Calculated properties

- Cs3Cl2I (P-3m1): SevenNet-0 (machine-learned potential) formation energy per atom -1.91 eV per atom
- Ca2Mg2Au4AlGa (C222), -4.5% biaxial strain in the (010) plane, other dimensions held: DFT (r2SCAN) calculated bandgap 0.00 eV
- MgZrN2 (R-3m): hybrid DFT (HSE06) highest zone-center phonon frequency of the computed cell 651.9 1/cm
- HfZrSe2Te2 (P3m1): vdW-DF3-opt2 density of states within about 0.2 eV of the Fermi energy 0.207 states/eV per atom
- Rh3Cu6InSn2 (C2/m), [010], [100] shear strain component = +4.5%: GAM density of states within about 0.4 eV of the Fermi energy 0.411 states/eV per atom, E_strained − E_unstrained 7.145 meV per atom, τ 3.327 GPa
- Hf4CoP (I422): hybrid DFT (HSE06) calculated bandgap 0.00 eV
- Sc2O2ClI (P4mm): WC mean atomic volume 18.7 A^3/atom
- P2Te3 (C2/m): PBEsol+D3 mean atomic volume 25.0 A^3/atom
- Mg2Sc2Pd (I4/mmm): SCAN density of states within about 0.2 eV of the Fermi energy 0.563 states/eV per atom
- HfTi3CN2 (Imm2): DFT (PBEsol) compression modulus 227 GPa
- W2OF8 (C2/m): rVV10 mean atomic volume 15.6 A^3/atom
- CrFeF6 (R-3): mTASK (remark: not the ground state; doubtful) harmonic average of the effective mass of holes over crystal directions 5.530 m_0
- Hg8S6TeSe (Pm): HISS+SOC harmonic average of the effective mass of holes over crystal directions 0.162 m_0, alloy formation enthalpy from the Pmn21 parent compounds Hg4S3Se and Hg4S3Te 2.172 meV per atom
- BaYZn (P4/mmm): DFT-LDA density of states within about 0.2 eV of the Fermi energy 1.142 states/eV per atom
- PtGe (P4/nmm): DFT (PBEsol) density of states within about 0.2 eV of the Fermi energy 0.144 states/eV per atom, free-carrier plasma energy averaged over all directions 4.741 eV, bare in-plane plasma frequency ωp,ab 4.750 eV, ħω_p,c 4.723 eV, ρ0λ averaged over transport directions 21.67 10⁻¹⁶ Ω m², (ρλ)_ab 22.17 10⁻¹⁶ Ω m²
- Au5Li (P4/mmm): r2SCAN+rVV10 (remark: doubtful) density of states within about 0.2 eV of the Fermi energy 0.229 states/eV per atom
- beryllium telluride (P-3m1): MACE-MPA-0+D3(BJ) (machine-learned potential) mean atomic volume 23.5 A^3/atom
- B-tantala, at a pressure of 3 GPa: r2SCAN+rVV10+SOC mean atomic volume 11.5 A^3/atom; vs experimental value: Ta2O5 (Pmmm) at ambient pressure: volume = 12.73 Å³/atom (diffraction)
- ordered Sn0.375Si0.125Ge0.5 (Amm2): MS-PBEl calculated bandgap 0.00 eV
- Cs3RbAu2P2 (Pm): DFT-LDA me* 0.32 m_0
- LaZnCd (P63/mmc): LDA+SOC (remark: doubtful: it includes the strain energy of another functional's geometry) alloy formation enthalpy from the P6/mmm parent compounds LaCd2 and LaZn2 27.05 meV per atom
- Hf2NbGe (P4/mmm): MS-B86bl formation energy per atom -0.38 eV per atom
- zinc-blende SiGe (F-43m): WC mean atomic volume 21.4 A^3/atom
- GeBi2Te4 (R-3m), at a pressure of 1.5 GPa: DFT-LDA (remark: without LO-TO splitting) highest Γ-point phonon frequency 157 1/cm; vs experimental value: GeBi2Te4 (R-3m) at ambient pressure: highest zone-centre phonon = 152 cm⁻¹ (single crystal, 300 K, Raman scattering)